Calculated properties

compound, symmetry, case, functional, result, observed
Ge2 La1 Pd1 Zn1, I4̄m2, -, r2SCAN meta-GGA, cell length a 4.266 Å; c lattice constant 10.63 Å, -
Pt3Cu5, Cmmm, "Li substituting for Cu (site 1 of 3), 1 in 20", r2SCAN meta-GGA, cell length a 7.188 Å; lattice constant b 7.597 Å; c lattice constant 3.820 Å; average of the 12 shortest interatomic distances from the doping site 2.644 Å; atomic volume change ΔΩ/Ω0 0.082 %, -
Al1 In5, Cmmm, -, r2SCAN meta-GGA, cell length a 5.098 Å; lattice constant b 13.30 Å; c lattice constant 4.387 Å; calculated density 6.709 g/cc; mean NN distance 3.076 Å; shortest interatomic distance 3.030 Å, -
Cd1 S3 Sn2, Imm2, -, r2SCAN+rVV10, cell length a 3.993 Å; lattice constant b 16.99 Å; c lattice constant 4.426 Å, -
Al1 Nb1 Ni2, P4/mmm, "point defect Au_Ni, x_Au = 5%", r2SCAN meta-GGA, cell length a 2.788 Å; c lattice constant 6.714 Å; average of the 13 shortest interatomic distances from the doping site 2.738 Å; atomic volume change ΔΩ/Ω0 1.577 %, -
Sc2Zn3In3, Pmmm, -, r2SCAN meta-GGA, cell length a 4.266 Å; lattice constant b 4.273 Å; c lattice constant 8.469 Å, -
Hf3 S3 Se2 Te1, P3m1, "point defect Sb_Te, 1 out of 4", r2SCAN+D3(BJ), cell length a 3.704 Å; c lattice constant 18.56 Å; average of the 3 shortest interatomic distances from the doping site 2.946 Å; atomic volume change ΔΩ/Ω0 -0.434 %, -
MgNi2O4, C2/m, -, DFT (PBEsol), cell length a 10.01 Å; lattice constant b 5.804 Å; c lattice constant 5.807 Å, -
Ba1 K1 Sb1, P6₃/mmc, "point defect Rb_Ba, 1 out of 12", r2SCAN meta-GGA, cell length a 6.048 Å; c lattice constant 7.446 Å; average of the 11 shortest interatomic distances from the doping site 3.770 Å; atomic volume change ΔΩ/Ω0 0.519 %, -
C2 N1 Zr3, C2/m, -, r2SCAN meta-GGA, cell length a 5.726 Å; lattice constant b 3.305 Å; c lattice constant 8.098 Å; calculated density 6.754 g/cc; mean NN distance 2.317 Å; mean separation ⟨d⟩ between zirconium and its 6 closest neighbors 2.338 Å, -
BaCuSi, P213, "Y substituting for Ba, 1 in 8", r2SCAN meta-GGA, cell length a 6.563 Å; average of the 20 shortest interatomic distances from the doping site 3.646 Å; atomic volume change ΔΩ/Ω0 -2.466 %, -
Ru2FeAl, R-3m, "Hf substituting for Fe, 1 in 8", DFT (PBEsol), cell length a 4.200 Å; c lattice constant 10.29 Å; average of the 8 shortest interatomic distances from the doping site 2.650 Å; atomic volume change ΔΩ/Ω0 1.980 %, -
Ti3Ge, I4/mmm, -, r2SCAN meta-GGA, cell length a 3.874 Å; c lattice constant 8.561 Å, -
As1 Mg1 P1 Sn1, I2₁2₁2₁, "point defect Ga_Sn, 1 out of 8", r2SCAN meta-GGA, cell length a 5.915 Å; lattice constant b 5.979 Å; c lattice constant 11.73 Å; average of the 4 shortest interatomic distances from the doping site 2.427 Å; atomic volume change ΔΩ/Ω0 -1.363 %, -
wurtz-stannite MgCu₂SiS₄, -, -, HSE06 hybrid DFT, cell length a 7.570 Å; lattice constant b 6.470 Å; c lattice constant 6.198 Å, "a = 7.563, b = 6.448, c = 6.179 Å (293 K, diffraction, on the paper's own axes)"
tetragonal SiS₂, -, -, r2SCAN meta-GGA, cell length a 5.554 Å; c lattice constant 8.695 Å, "a = 5.42, c = 8.718 Å (X-ray diffraction)"
Ge5 Se1 Sn3 Te7, P1, "point defect Al_Ge (site 5 of 5), 1 out of 10", r2SCAN meta-GGA, cell length a 4.248 Å; lattice constant b 7.860 Å; c lattice constant 14.14 Å; average of the 6 shortest interatomic distances from the doping site 2.962 Å; atomic volume change ΔΩ/Ω0 -1.083 %, -
K4BaU3O12, Im-3m, -, DFT (PBEsol), cell length a 8.785 Å, a = 8.723 Å (diffraction)
Mn3 O8 Te1, P2, -, r2SCAN meta-GGA, cell length a 4.504 Å; lattice constant b 5.510 Å; c lattice constant 4.941 Å, -
Y6SiS5, C2/m, -, r2SCAN meta-GGA, cell length a 6.841 Å; lattice constant b 11.88 Å; c lattice constant 6.852 Å, -
stannite Cu₂HgSnSe₄, I4̄2m, "point defect Cr_Cu, 1 out of 8", r2SCAN meta-GGA, cell length a 5.890 Å; c lattice constant 11.56 Å; average of the 4 shortest interatomic distances from the doping site 2.534 Å; atomic volume change ΔΩ/Ω0 1.490 %, -
C5 Ta2 W3, P6̄m2, "point defect Nb_Ta, x_Nb = 25%", r2SCAN meta-GGA, cell length a 2.960 Å; c lattice constant 14.27 Å; average of the 6 shortest interatomic distances from the doping site 2.266 Å; atomic volume change ΔΩ/Ω0 0.062 %, -
S1 Se1 Zn2, Pmc2₁, -, r2SCAN meta-GGA, cell length a 3.904 Å; lattice constant b 6.770 Å; c lattice constant 12.78 Å, -
V3AlC2, P63/mmc, "N substituting for C, 1 in 16", r2SCAN meta-GGA, cell length a 2.898 Å; c lattice constant 17.89 Å; average of the 6 shortest interatomic distances from the doping site 2.034 Å; atomic volume change ΔΩ/Ω0 -0.208 %, -